Experiment gives Cs3Bi2Br9 (P-3m1) an optical gap of 2.84 eV (at the exciton peak, at room temperature, by spectroscopic ellipsometry, on a single crystal). With G0W0@HSE06, we obtain for Cs3Bi2Br9 in P-3m1 (on the r2SCAN+rVV10 structure) a calculated least direct gap of 4.27 eV.
With B3LYP, we obtain for olivine-type Cd2GeO4 in Pnma a calculated least direct gap of 3.01 eV.
As measured, PbWO4 (I41/a) has an optical gap of 3.8 eV (Urbach fit of room-temperature absorption edge). Calculations on scheelite-type PbWO₄ in I4₁/a (single point on the r2SCAN geometry) with LC-ωPBE yield a calculated least direct gap of 9.57 eV.
Calculations on KBO₂ in R3̄c with PBE+D3 yield a calculated least direct gap of 4.33 eV.
Experimentally, Sb5O7I (P21/c) has an optical gap of 3.3 eV (2MC, single crystal, 298 K, optical absorption edge). With r²SCAN0, we obtain for alpha-Sb₅O₇I (at the r2SCAN+rVV10 geometry) a calculated least direct gap of 4.50 eV.
In experiments on Cs3Bi2I6Cl3 (P-3m1), the optical gap is 2.07 eV. Calculations on Cs₃Bi₂I₆Cl₃ in P3̄m1 (at the r2SCAN+rVV10 geometry) with an optimally tuned hybrid with spin-orbit coupling yield a calculated least direct gap of 2.83 eV.
With QSGW, we obtain for SbSeI in Pnma (at the r2SCAN+rVV10 geometry) a calculated least direct gap of 2.45 eV.
With G0W0@r²SCAN, we obtain for KIn(TeO₃)₂ in Pnma (single point on the r2SCAN geometry) a calculated least direct gap of 5.03 eV.
When SrS (Fm-3m) is measured, the smallest direct gap is 4.83 eV (NaCl type, single crystal, 2 K, direct gap at X point). With CAM-B3LYP, we obtain for rock-salt SrS (at the r2SCAN+rVV10 geometry) a calculated least direct gap of 6.92 eV.
In experiments on AgBr (phase not stated), the smallest direct gap is 4.44 eV (4.2 K, exciton peak plus binding energy, optical absorption). With LC-ωPBE, we obtain for rock-salt AgBr in Fm3̄m (single point on the r2SCAN geometry) a calculated least direct gap of 8.86 eV.
Calculations on LiBaB9O15 in R-3c (on the r2SCAN structure) with HSE06 with spin-orbit coupling yield a calculated least direct gap of 7.43 eV.
When ZrS3 (P21/m) is measured, the smallest direct gap is 2.57 eV (ZrSe3 type, single crystal, E perpendicular to b, optical absorption). Calculations on ZrS₃ in P2₁/m with B3LYP (remark: it relaxed far from the starting structure) yield a calculated least direct gap of 2.54 eV.
With HSEsol, we obtain for Sr(OH)₂ in Pnma a calculated least direct gap of 6.10 eV.
In experiments on TlCl (Pm-3m), the smallest direct gap is 3.42 eV. With B3LYP, we obtain for B2 TlCl (at the r2SCAN+rVV10 geometry) a calculated least direct gap of 3.24 eV.
Calculations on NbS2Cl2 in C2/m (on the r2SCAN+rVV10 structure) with G0W0@HSE06 yield a calculated least direct gap of 3.14 eV.
Experimentally, CuNb3O8 (P21/c) has a smallest direct gap of 1.45 eV (powder, optical absorption edge). With HSE06 with spin-orbit coupling, we obtain for CuNb₃O₈ in P2₁/c (single point on the r2SCAN geometry) a calculated least direct gap of 1.84 eV.